| crystal | space group | lab value | functional | volume [Å³ per atom] |
|---|---|---|---|---|
| monoclinic sodium gadolinium iodide Na3GdI6 | C2 | - | r2SCAN+rVV10 | 37.7 |
| monoclinic radium lanthanum fluoride RaLaF5 | C2/c | - | DFT-r2SCAN | 17.3 |
| orthorhombic VW4Mo4 intermetallic | Fmmm | - | DFT-r2SCAN | 15.5 |
| monoclinic Rh4GeSi3 | Pm | - | DFT-r2SCAN | 14.0 |
| tetragonal Ti5Co4Ni intermetallic | P4/mmm | - | DFT-r2SCAN | 13.4 |
| monoclinic Gd4BCl5 | C2/m | - | r2SCAN+rVV10 | 24.9 |
| orthorhombic Na3IBr2 | Immm | - | r2SCAN+rVV10 | 28.1 |
| Y6VBi2 | P-62m | - | r2SCAN+rVV10 | 29.1 |
| cubic Na6SbO5I | F-43m | - | DFT-r2SCAN | 18.2 |
| Sc3Pd12In | P4/mmm | - | DFT-r2SCAN | 15.8 |
| monoclinic Zr2Ti4In3 intermetallic | C2/m | - | DFT-r2SCAN | 20.1 |
| monoclinic La4PNTe2 | P2/m | - | r2SCAN+rVV10 | 27.9 |
| orthorhombic lanthanum aluminum telluride La5Al2Te2 | Cmce | - | r2SCAN+rVV10 | 32.0 |
| monoclinic Sr8PtAg2 intermetallic | C2/m | - | DFT-r2SCAN | 43.4 |
| monoclinic AgCoIO6 | C2 | - | DFT-r2SCAN | 11.7 |
| tetragonal Y2Ni4SbAs3 | P-4m2 | - | DFT-r2SCAN | 16.7 |
| trigonal potassium silver tin bromide KAgSnBr6 | P-31c | - | r2SCAN+rVV10 | 33.0 |
| monoclinic La6As2P3Te | C2/m | - | r2SCAN+rVV10 | 29.2 |
| orthorhombic BaSr2In intermetallic | Immm | - | DFT-r2SCAN | 47.0 |
| La8Sn5S | I-4 | - | DFT-r2SCAN | 32.7 |
| cubic radium protactinium nitride RaPa2N4 | Fd-3m | - | DFT-r2SCAN | 19.2 |
| tetragonal Sn5AsSe4 | I4/m | - | r2SCAN+rVV10 | 26.0 |
| cubic Y6Al2ON | Fm-3m | - | DFT-r2SCAN | 21.3 |
| rhombohedral barium iridium boride BaIr12B6 | R-3m | - | DFT-r2SCAN | 13.2 |
| orthorhombic SrGa2Sn4 intermetallic | Cmmm | - | DFT-r2SCAN | 27.5 |
| monoclinic barium zinc phosphide Ba6Zn2P | P21/c | - | DFT-r2SCAN | 47.2 |
| orthorhombic LiGaSiO4 | Pna21 | LiGaSiO4 (R3): volume = 11.64 Å³/atom (diffraction) | DFT-r2SCAN | 11.9 |
| triclinic Ta2Nb4W intermetallic | P-1 | - | DFT-r2SCAN | 17.6 |
| orthorhombic IrZn2 intermetallic | Pnma | - | DFT-r2SCAN | 13.7 |
| CuSb2 | P-3m1 | - | r2SCAN+rVV10 | 22.5 |
| CoMnV4O12 | P1 | - | r2SCAN+U | 13.7 |
| Hf3Si | Pm-3n | - | DFT-r2SCAN | 19.4 |